YCo4B (P6/mmm): theory against experiment

Net moment. Calculations give 0.625 μB/atom with revTPSS, 0.914 μB/atom with LAK, 0.55 μB/atom with optB88-vdW, 0.605 μB/atom with TPSS, 0.581 μB/atom with GGA-PBEsol, 0.746 μB/atom with r2SCAN meta-GGA, 0.502 μB/atom with DFT-LDA and 0.608 μB/atom with GGA-PBE. Experiment gives 0.45 μB (saturation moment per atom, 4.2 K, magnetization isotherms up to 9 T) and 0.442 μB (saturation moment per atom, CeCo4B type, 4.2 K).

Lattice constant a. Calculations give 4.926 Å with GGA-PBEsol and 5.009 Å with GGA-PBE. Experiment gives 5.02 Å (diffraction).

Lattice constant c. Calculations give 6.754 Å with GGA-PBEsol and 6.815 Å with GGA-PBE. Experiment gives 6.893 Å (diffraction), 6.875 Å, 6.891 Å (CeCo4B type, 298 K) and 6.899 Å (CeCo4B type, 298 K).

Volume. Calculations give 12.31 Å³/atom with r2SCAN meta-GGA, 12.27 Å³/atom with PET-OMat-S (machine-learned potential), 12.35 Å³/atom with GGA-PBE, 11.83 Å³/atom with GGA-PBEsol, 11.95 Å³/atom with revTPSS, 12.4 Å³/atom with MACE-MPA-0 (machine-learned potential) and 12.4 Å³/atom with SevenNet-l3i5 (machine-learned potential). In the lab it is 12.54 Å³/atom (diffraction).